First-principles data

Compound & Space group & Case & experiment & Functional & Remark & Result \\
\hline
brownmillerite Sr2Fe2O5 & Ima2 & - & - & PBE & - & density 4.92 g/cm³; energy above competing phases -20 meV/atom; cohesive energy 5.23 eV/atom \\
D024 HfPd3 & - & - & - & r2SCAN & - & net moment 0.00 μB/atom \\
SrCeN2 & R-3m & - & - & r2SCAN & - & energy of formation -1.40 eV/atom \\
Cu3CoGe4O12 & Im-3 & - & - & r2SCAN & - & computed least direct gap 1.74 eV \\
MgMo2O4 & Fd-3m & - & - & r²SCAN+U & - & energy of formation -2.25 eV/atom \\
manganese(II) oxide & P42/mnm & - & MnO (Fm-3m): ordered moment = 4.79 μB (for Mn) & r²SCAN+U & - & largest atomic moment 3.99 μB; magnetisation 0.00 T; lead of parallel spins over the best other order -126 meV per magnetic atom \\
Na2YTl & Fm-3m & - & - & r2SCAN & - & density 5.45 g/cm³; cohesive energy 2.00 eV/atom; states at Fermi level 0.208 per eV per atom \\
Rb2AsS3 & C2/m & - & - & r²SCAN+rVV10 & - & net moment 0.00 μB/atom \\
TmCuGe & P63mc & - & - & r2SCAN & - & energy of formation -0.76 eV/atom \\
CaMgMnN2 & P21/m & - & - & r2SCAN & - & energy of formation -0.85 eV/atom \\
ScIr3 & P4/mmm & - & - & r2SCAN & - & energy above competing phases 35 meV/atom; cohesive energy 6.97 eV/atom; states at Fermi level 0.82 per eV per atom \\
Li5Al2Cr3O10 & P-1 & - & - & PBE & - & density 3.89 g/cm³; energy above competing phases 14 meV/atom; cohesive energy 5.24 eV/atom \\
K2CrRhF6 & Fm-3m & - & - & r²SCAN+U & - & largest atomic moment 2.50 μB; magnetisation 0.39 T; lead of parallel spins over the best other order 27 meV per magnetic atom \\
Sr3La2Al2O7(O2)2 & I4/mmm & - & - & HSE06 & - & computed band gap 4.27 eV \\
EuAgSb & P63/mmc & - & - & r2SCAN & - & density 7.80 g/cm³; energy above competing phases -68 meV/atom; cohesive energy 3.39 eV/atom; states at Fermi level 0.13 per eV per atom \\
MgMnV2O6 & P1 & - & - & r²SCAN+U & - & volume 10.3 Å³/atom \\
Eu2BiO4Cl & P4mm & - & - & r²SCAN+rVV10 & the magnetic order is undecided & largest atomic moment 6.01 μB; magnetisation 1.04 T; size of the spin polarisation at Fermi level 100 %; lead of parallel spins over the best other order 0.0 meV per magnetic atom \\
MgBeC & P63/mmc & - & - & DD-RSH-CAM & - & computed excess of the least direct gap over the band gap by DD-RSH-CAM 1.16 eV \\
ZnNiMnF6 & P42nm & - & - & r²SCAN+U & - & net moment 0.33 μB/atom \\
Cs2Co2PtSe4 & Fmmm & - & - & r²SCAN+rVV10 & - & largest atomic moment 1.22 μB; magnetisation 0.00 T; lead of parallel spins over the best other order -35 meV per magnetic atom \\
Cs2PdI2Cl4 & I4/mmm & - & volume = 33.15 Å³/atom (diffraction) & HSE06 & - & volume 35.0 Å³/atom \\
Cs2AgBiBr6 & C2 & - & Cs2AgBiBr6 (Fm-3m): smallest direct gap = 2.5 eV (film, optical absorption) & HSEsol & - & computed least direct gap 1.62 eV; density 4.93 g/cm³; energy above competing phases 19 meV/atom \\
Ba2BiH & P4/nmm & - & - & HSE06 & - & computed least direct gap 1.09 eV \\
LiMn4GaSe6 & P63 & - & - & HSE06 & - & computed band gap 2.68 eV \\
Sc5Sn3 & Pbam & - & - & r2SCAN & - & density 5.02 g/cm³; energy above competing phases 100 meV/atom; cohesive energy 4.39 eV/atom; states at Fermi level 0.73 per eV per atom \\
EuRh3C & Pm-3m & - & - & r2SCAN & - & net moment 0.00 μB/atom \\
Li3CaMnN3 & R-3 & - & - & r2SCAN & - & density 3.04 g/cm³; energy above competing phases -32 meV/atom; cohesive energy 3.86 eV/atom \\
KBaGeSi3 & P21 & - & - & r2SCAN & - & net moment 0.00 μB/atom \\
Na5La3O7 & I-4m2 & ion: Na, by: vacancy, directions: 1 & - & r²SCAN+rVV10 (on a learned potential's structures, which DFT didn't relax again where its forces were small, with any size correction from that potential's own relaxations) & - & migration barrier for Na by vacancies 0.67 eV \\
Na5InS4 & P21212 & - & - & r²SCAN+rVV10 & - & density 2.48 g/cm³; energy above competing phases 37 meV/atom; cohesive energy 3.25 eV/atom \\
selenium dioxide & Pbcm & - & - & r²SCAN+rVV10 & - & net moment 0.00 μB/atom \\
BaLaTi2O6 & Fm-3m & - & - & r2SCAN & - & energy of formation -3.47 eV/atom \\